{"compound": "ZnHg2Te3 (010) surface", "space_group": "Imm2, No. 44", "system": "6.9 Å thick", "method": "DFT (PBE)", "ionization potential (IP) [eV]": 5.05}
{"compound": "ZnAgLaAs2 (11-20) surface", "space_group": "P3m1, No. 156", "system": "6.4 Å thick", "method": "DFT (PBEsol)", "ionization potential (IP) [eV]": 3.99}
{"compound": "ZnMgSSe (11-20) surface", "space_group": "P3m1, No. 156", "system": "6.0 Å thick", "method": "DFT (PBEsol)", "ionization potential (IP) [eV]": 6.05}
{"compound": "1T-HfS2", "space_group": "P-3m1, No. 164", "system": "2D sheet, 3-layer-thick film", "method": "DFT-LDA", "ionization potential (IP) [eV]": 6.36}
{"compound": "Rb4HCl3 (110) surface", "space_group": "P4/mmm, No. 123", "system": "16.2 Å thick", "method": "PBE0@PBE", "ionization potential (IP) [eV]": 5.02}
{"compound": "WMoS2Se2", "system": "sheet", "method": "r2SCAN meta-GGA", "remark": "doubtful", "ionization potential (IP) [eV]": 6.10}
{"compound": "α-MoO3", "space_group": "Pnma", "system": "sheet, 1 layer", "method": "optB88-vdW", "ionization potential (IP) [eV]": 8.74, "experimental value": "MoO3 (Pnma): ionisation energy = 9.5 eV"}
{"compound": "AlScN2 (110) surface", "space_group": "P4/mmm, No. 123", "system": "6.5 Å thick", "method": "DFT (PBE)", "ionization potential (IP) [eV]": 3.64}
{"compound": "BiSnSbTe4", "space_group": "R3m, No. 160", "system": "2D sheet, 1-layer", "method": "DFT-LDA", "ionization potential (IP) [eV]": 5.15}
{"compound": "orthorhombic GeS", "system": "2D sheet, 2-layer-thick film", "method": "LDA+SOC", "ionization potential (IP) [eV]": 5.12, "experimental value": "GeS (orthorhombic layered, Pnma): ionisation energy = 5.74 eV (XPS)"}
{"compound": "Bi2AlGa (11-20) surface", "space_group": "P3m1, No. 156", "system": "4.5 Å thick", "method": "DFT (PBEsol)", "ionization potential (IP) [eV]": 4.79}
{"compound": "AlInO3 (10-10) surface", "space_group": "P6_3/mmc, No. 194", "system": "8.5 Å thick", "method": "PBE0@PBE", "ionization potential (IP) [eV]": 7.36}
{"compound": "ZnS", "system": "(10-10) surface slab, around 13 Å in thickness", "method": "DFT (PBEsol)", "ionization potential (IP) [eV]": 6.10}
{"compound": "GaIn4As5 (11-20) surface", "space_group": "R3m, No. 160", "system": "6.4 Å thick", "method": "WC", "ionization potential (IP) [eV]": 4.92}
{"compound": "Al2O3 (010) surface", "space_group": "Pnnm, No. 58", "system": "9.7 Å thick", "method": "DFT (PBE)", "ionization potential (IP) [eV]": 7.41}
{"compound": "SnAsSe3", "system": "2D sheet", "method": "DFT (PBEsol)", "ionization potential (IP) [eV]": 5.19}
{"compound": "chalcostibite-type CuSbSe2 (010) surface", "system": "10.1 Å thick", "method": "DFT (PBEsol)", "ionization potential (IP) [eV]": 4.78, "experimental value": "CuSbSe2 (Pnma): ionisation energy = 4.88 eV (hydrazine solution-processed film)"}
{"compound": "ZnCdTe2 (110) surface", "space_group": "I-42d, No. 122", "system": "11.1 Å thick", "method": "DFT (PBEsol)", "ionization potential (IP) [eV]": 5.20}
{"compound": "Li2ClBr (11-20) surface", "space_group": "P3m1, No. 156", "system": "8.0 Å thick", "method": "HSE06 hybrid DFT", "ionization potential (IP) [eV]": 8.13}
{"compound": "Pb2SnS2Se", "space_group": "P3m1", "system": "(11-20) surface, 8.5 Å film", "method": "r2SCAN meta-GGA", "ionization potential (IP) [eV]": 4.58}
{"compound": "AlInBAs3 (11-20) surface", "space_group": "P3m1, No. 156", "system": "7.9 Å thick", "method": "DFT (PBE)", "ionization potential (IP) [eV]": 5.04}
{"compound": "GaScN2", "space_group": "R3m", "system": "(11-20) surface, 8.3 Å film", "method": "DFT (PBE)", "ionization potential (IP) [eV]": 4.22}
{"compound": "MoO2Br2", "system": "2D sheet", "method": "DFT (PBEsol)", "ionization potential (IP) [eV]": 6.98}
{"compound": "hexagonal Na3P", "space_group": "P63/mmc", "system": "(0001) surface, 8.8 Å film", "method": "PBE+D3(BJ)", "ionization potential (IP) [eV]": 2.67}
{"compound": "TiO", "system": "(11-20) surface slab, about 8 Å thick, with silicon in place of the outermost titanium", "method": "rVV10", "ionization potential (IP) [eV]": 4.28}
{"compound": "GaBN2", "space_group": "P3m1", "system": "(11-20) surface, 4.3 Å film", "method": "HSE06@PBE", "ionization potential (IP) [eV]": 6.06}
{"compound": "GaAlN2", "space_group": "Pmc21", "system": "(010) surface, 11.0 Å film", "method": "HSE06@PBE", "ionization potential (IP) [eV]": 6.62}
{"compound": "wurtzite InAs", "space_group": "P63mc", "system": "(11-20) surface, 12.9 Å film", "method": "HSE06 hybrid DFT", "ionization potential (IP) [eV]": 5.34, "experimental value": "InAs (F-43m): ionisation energy = 5.31 eV (photothreshold)"}
{"compound": "BiSbTe3", "space_group": "R3m, No. 160", "system": "2D sheet, 2-layer-thick film", "method": "vdW-DF-cx", "remark": "doubtful", "ionization potential (IP) [eV]": 4.89}
{"compound": "Al2BN3", "space_group": "Cmc21", "system": "(100) surface, 13.4 Å film", "method": "PBE0@PBE", "ionization potential (IP) [eV]": 6.16}
{"compound": "LaSi2TaO8 (100) surface", "space_group": "I-4m2, No. 119", "system": "3.4 Å thick", "method": "r2SCAN meta-GGA", "ionization potential (IP) [eV]": 6.91}
{"compound": "TiHfN2Cl2", "space_group": "Pmm2, No. 25", "system": "2D sheet, 1-layer", "method": "rev-vdW-DF2", "remark": "doubtful", "ionization potential (IP) [eV]": 6.17}